DFT results

Al4ThC4 [I4/m, no. 87], hole transport
functional: HSE06 + spin-orbit coupling
Seebeck coefficient (1e+18 cm⁻³ doping, 900 K): -86 uV/K
Seebeck coefficient (1e+19 cm⁻³ doping, 900 K): -15 uV/K
Seebeck coefficient (1e+20 cm⁻³ doping, 900 K): 270 uV/K
Seebeck coefficient (1e+21 cm⁻³ doping, 900 K): 156 uV/K

kawazulite (Bi2Te2Se)
functional: r²SCAN+rVV10
pressure coefficient dω/dp of the highest optical phonon: 2.3 cm-1/GPa
Gruneisen parameter of the highest phonon mode: 0.40
minimum mode Grüneisen parameter γ_min (ω ≥ 50 cm-1): 0.1
bulk modulus B: 28 GPa
measured: Bi2Te2Se (alloy, R-3m): bulk modulus = 38.3 GPa (synchrotron powder diffraction)

dolomite CaMgC2O6 [R-3, no. 148]
functional: DFT (r2SCAN)
pressure coefficient dω/dp of the highest optical phonon: 5.4 cm-1/GPa
Gruneisen parameter of the highest phonon mode: 0.35
minimum mode Grüneisen parameter γ_min (ω ≥ 50 cm-1): -1.1
bulk modulus B: 95 GPa
measured: bulk modulus = 94.9 GPa (dolomite, isotropic polycrystal average)

Bi2TbO4Br [P4/mmm, no. 123], 600 K
functional: DFT (r2SCAN)
median group speed of heat-carrying modes in the direction of poorest heat conduction: 1.6 km s⁻¹
median relaxation time of heat-carrying phonons along the lowest-κ direction: 21 ps

CaCd2Sb2 [P-3m1], holes
functional: HSE06 + spin-orbit coupling
maximum PF/τ at 300 K: 5.0 ×10¹⁰ W/(m K² s)
maximum PF/τ at 600 K: 13 ×10¹⁰ W/(m K² s)
maximum PF/τ at 900 K: 23 ×10¹⁰ W/(m K² s)

Al2Mg2Se5 [P-3m1, no. 164], 600 K
functional: r²SCAN+rVV10
lattice thermal conductivity: 2.8 W/mK
lattice contribution to thermal conductivity in the isotopically pure limit: 2.9 W/mK
κ_lat (grain size 100 nm): 2.3 W/mK
lattice thermal diffusivity αL: 1.6 mm²/s
CV: 1.75 MJ/(m³ K)
anharmonic phonon linewidth as a percentage of phonon frequency (weighted by heat capacity): 4.6

Ti3Ba4O10 [I4/mmm, no. 139], electrons in the conduction band
functional: HSE06 + spin-orbit coupling
maximum PF/τ at 300 K: 8.0 ×10¹⁰ W/(m K² s)
maximum PF/τ at 600 K: 17 ×10¹⁰ W/(m K² s)
maximum PF/τ at 900 K: 29 ×10¹⁰ W/(m K² s)

Ni3Pt4Zn [I4/mmm]
functional: DFT-PBEsol
room-temperature resistivity: 13.0 μΩ-cm